Computed values

Ba3Lu4O9 in R32 was studied in DFT-r2SCAN, where its volume equals 16 A^3/atom. When Ba3Lu4O9 (R3) is measured, the volume is 16.24 Å³/atom (diffraction).

monoclinic SrMg3Ga in P2_1/m, No. 11 was studied in DFT-r2SCAN, where its ΔEf equals -0.2 eV per atom.

orthorhombic CaB2C6 in Cccm, No. 66 (spin-paired calculation) was studied in DFT-r2SCAN, where its crystal density equals 2.14 g/cm3, its E_coh equals 6.90 eV per atom and its total DOS at the Fermi energy equals 0.003 per eV per atom.

A magnesium interstitial defect (Mg_i) in tetragonal ordered Hg0.5Cd0.5Te in P-4m2, No. 115 was studied in the study of a defect (r2SCAN+rVV10, against HSE06's band edges), where its defect formation energy at mid-gap under the most favorable growth conditions equals 0.66 eV and its interstitial formation energy at mid-gap (elemental reference) equals -1.08 eV.

Within DFT-r2SCAN, Ca6ZnHf(BO3)6 in R-3 (no spin) is found to have a volume of 11 A^3/atom.

A neutral selenium monovacancy (VSe) in monoclinic K2Bi8Se13 in C2/m, No. 12 was studied in r2SCAN+rVV10, where its change in total cell magnetization due to one vacancy equals 0.00 μ_B.

A neutral tellurium monovacancy (VTe) in trigonal SnGeTe3 in P-31m, No. 162 (Te-rich limit) was studied in r2SCAN+rVV10, where its formation energy E_f equals 0.9 eV.

rhombohedral AuTi5N4 in R-3m, No. 166 was studied in DFT-r2SCAN, where its ΔEf equals -1.6 eV per atom.

orthorhombic K2Mg3SiP4 in Ibam, No. 72 was studied in DFT-HSE06, where its net spin moment equals 0.0 μB per atom.

rhombohedral Al31VO48 in R3, No. 146 was studied in DFT-r2SCAN (remark: the magnetic order is undecided), where its net spin moment equals 0.0 μB per atom.

The (100) face of orthorhombic YVO3 was studied in r2SCAN+U, where its surface energy equals 1.5 J/m^2.

anti-ThCr2Si2-type Er2BiO2 in I4/mmm, No. 139 was studied in DFT-r2SCAN (remark: 4f moments left out), where its net spin moment equals 0.0 μB per atom.

A neutral N vacancy in orthorhombic ZnSnN2 in Pna21 was studied in r2SCAN+rVV10, where its change in total cell magnetization due to one vacancy equals 0.00 μ_B.

Sr2Zr3O8 in C2/m was studied in DFT-HSE06, where its theoretical smallest valence-to-conduction band separation at the same k-point equals 5.70 eV and its theoretical band gap with SOC equals 5.51 eV.

Within r2SCAN+rVV10, marcasite-type ruthenium ditelluride in Pnnm, No. 58 (spin-paired calculation) is found to have a volume of 23 A^3/atom. Experiment gives RuTe2 (Pnnm) a volume of 22.66 Å³/atom (diffraction).

Within r2SCAN+rVV10, orthorhombic Pb2PtO4 in Pbam, No. 55 is found to have a crystal density of 10.13 g/cm3, a formation energy ΔEcp relative to the most competing phases of 14 meV per atom and an E_coh of 4.40 eV per atom.